Simulation summary

LuNi4P2 (P4_2/mnm, No. 136) by PBEsol -> lattice parameter a 6.941 Å, lattice constant c 3.545 Å, density 9.173 g/cm³, average nearest-neighbor distance 2.329 Å; vs lab value: a = 7.047, c = 3.583 Å (powder X-ray diffraction)
SnSi3O8 (Immm, No. 71) by PBE+D3 -> hole conductivity effective mass (directional harmonic mean) 1.415 m_e